Calculated properties

* monoclinic Al4AsSb3 [Cm, #8]: DFT-PBEsol atomic volume 27.6 Å³/atom
* trigonal AlCu2GaO4 [P-3m1, #164], (11-20) slab, 4.4 Å thick film: DFT-PBE calculated direct gap E_g,dir 0.839 eV
* cubic CFe3In [Pm-3m, #221]: LAK calculated band-gap energy 0.00 eV
* trigonal AlCNbTi [P-3m1, #164], neutral interstitial H atom (H_i), 32-atom supercell, elemental reference states: PET-MAD-S 1.6 (machine-learned potential) ΔE_f 0.19 eV
* trigonal Al3Cu2 [P-3m1, #164], substitutional In on the Cu site (InCu), 1 in every 12 substituted: rVV10 (remark: doubtful: it includes the strain energy of another functional's geometry) substitution energy E_sub 2.45 eV
* InGaAlAs3 [P3m1], (11-20) surface, 4.1 Å film: DFT-PBEsol surface energy γ 0.53 J/m^2
* NiSi2 [Fm-3m], (110) surface, 7.6 Å film: DFT-r2SCAN work function φ 4.61 eV; vs lab value: NiSi2 (Fm-3m): work function 5.03 eV
* α-PbO2-type SnO2 [Pbcn], (100) surface, 4.8 Å film: MACE-MPA-0+D3(BJ) (machine-learned potential) surface energy γ 1.78 J/m^2
* orthorhombic PtSi [Pnma], Sb substituting for Si, 12.5% Sb: DFT-PBEsol average DOS within approximately ±0.4 eV of the Fermi level 0.288 states/eV per atom
* tetragonal HfN3Zr2 [I4/mmm, #139], neutral Hf vacancy defect (VHf), calculated in a cell of 30 atoms: DFT-PBE average DOS within approximately ±0.4 eV of the Fermi level 0.264 states/eV per atom
* zinc-blende BeS [F-43m], (110) surface, 15.5 Å film: DFT-PBEsol calculated direct gap E_g,dir 3.191 eV
* ilmenite FeO3Ti, substitutional Co on the Fe site (CoFe), 1 in every 8 substituted: r2SCAN+rVV10 average DOS within approximately ±0.4 eV of the Fermi level 0.252 states/eV per atom, spin polarization P close to the Fermi level -99.47 %, total spin magnetic moment of the cell 31 μB, maximum local spin moment 3.524 μB
* trigonal CN2Ti3 [P-3m1, #164], (10-10) slab, 5.2 Å thick film: DFT-PBE average DOS within approximately ±0.2 eV of the Fermi level 0.509 states/eV per atom
* rhombohedral BiSbTe3 [R3m, #160], 2D form, 2 monolayers: PBE+D3(BJ) cleavage energy E_cl 0.47 J/m^2
* Ag, (111) slab, 7.2 Å thick film: SCC-DFTB (tight binding) average DOS within approximately ±0.2 eV of the Fermi level 0.379 states/eV per atom
* InN, (10-10) slab, 9.3 Å thick film: DFT-PBE CBM depth below vacuum 4.78 eV; vs lab value: InN (P63mc): electron affinity 5.8 eV (approximate)
* rhombohedral AgCrS2 [R3m, #160], (0001) biaxial strain, ε_∥ = -2%: PBE+U maximum local spin moment 3.177 μB; vs lab value: AgCrS2 (R3m): ordered moment 2.66 μB (for Cr, at 1.5 K, by neutron diffraction, on a powder)
* monoclinic Ge4Li4NbO20Ta3 [Pm, #6]: DFT-PBE (remark: doubtful) electron band mass 2.22 m_e
* zinc-blende CSi, (110) slab, 9.3 Å film with H-terminated surfaces: DFT-PBE nucleus-to-nucleus film thickness excluding hydrogen atoms 7.711 Å, d_min (non-H atoms only) 1.874 Å
* TaNbAsP [Imm2], (010) surface, 3.4 Å film: DFT-PBEsol CBM depth below vacuum 4.83 eV
* rhombohedral Fe2O6PbZr [R3, #146], neutral antisite Pb on the Fe sublattice (PbFe) (site 2 of 2), calculated in a cell of 30 atoms: DFT-PBE (remark: not the ground state) total spin magnetic moment of the cell 23.71 μB, maximum local spin moment 3.625 μB
* monoclinic Li3PS3Se [Cm, #8]: DFT (LDA) calculated band-gap energy 2.44 eV
* W2MoN3 [P3m1], neutral Mo vacancy (site 2 of 2), 48-atom cell: DFT-PBE average DOS within approximately ±0.4 eV of the Fermi level 0.615 states/eV per atom
* HfV3 [Cmmm], (100) surface, 9.2 Å film: DFT-PBEsol mean distance to the closest neighbouring atom 2.432 Å, film thickness t from the outermost nuclear positions 8.104 Å, shortest interatomic distance 2.279 Å